LaSeH in P-6m2 by PBEsol → hole mass (harmonic mean over directions) 0.371 m_e, shear modulus (Hill average) 52.26 GPa, Young's modulus (Hill average) 128.4 GPa, elastic constant C11 151.4 GPa, elastic constant C12 51.41 GPa
TaI<sub>3</sub>Br in C2/m by SCAN (remark: doubtful) → hole mass (harmonic mean over directions) 0.745 m_e
HfAl2F8 in C2/m, on the lattice of HfGa2F8 by LDA → hole mass (harmonic mean over directions) 1.666 m_e
Sr3V2O8 in R-3m, -1% biaxial strain in the (10-10) plane by PBEsol (remark: doubtful) → hole mass (harmonic mean over directions) 2.003 m_e
Rb<sub>2</sub>MoOCl<sub>5</sub> in I4mm by PBEsol → hole mass (harmonic mean over directions) 2.145 m_e, largest spin moment on one atom 0.807 μB
Ca<sub>2</sub>MgS<sub>3</sub> in P-3m1 by PBEsol → hole mass (harmonic mean over directions) 0.502 m_e, shear modulus (Hill average) 42.61 GPa, Young's modulus (Hill average) 105.3 GPa, elastic constant C11 119.4 GPa, elastic constant C12 38.51 GPa
C<sub>6</sub>H<sub>6</sub>N<sub>2</sub>OSe<sub>2</sub> in P2<sub>1</sub>, with the lattice vectors of C<sub>6</sub>H<sub>6</sub>N<sub>2</sub>OS<sub>2</sub> by rVV10 → hole mass (harmonic mean over directions) 1.799 m_e
Zn<sub>5</sub>CdS<sub>2</sub>Se<sub>4</sub> in P1 by LDA → hole mass (harmonic mean over directions) 0.251 m_e
C10H15N3O8 in P1 by vdW-DF2 (remark: doubtful) → hole mass (harmonic mean over directions) 5.650 m_e
NaInTiF<sub>6</sub> in P312 by PBEsol → hole mass (harmonic mean over directions) 1.420 m_e
C2H3P in Cmc21, on the lattice of C2H3As by r2SCAN+rVV10 → hole mass (harmonic mean over directions) 2.296 m_e
wolframite nickel tungsten oxide, ε_[010] = +4.5%, uniaxial by PBEsol → hole mass (harmonic mean over directions) 1.035 m_e, largest spin moment on one atom 1.519 μB, energy relative to the unstrained cell 11.23 meV/atom, uniaxial stress, positive in tension 7.821 GPa; vs measured: unstrained NiWO4 (P2/c): ordered moment = 2.25 μB (single crystal, for Ni, single-crystal neutron diffraction)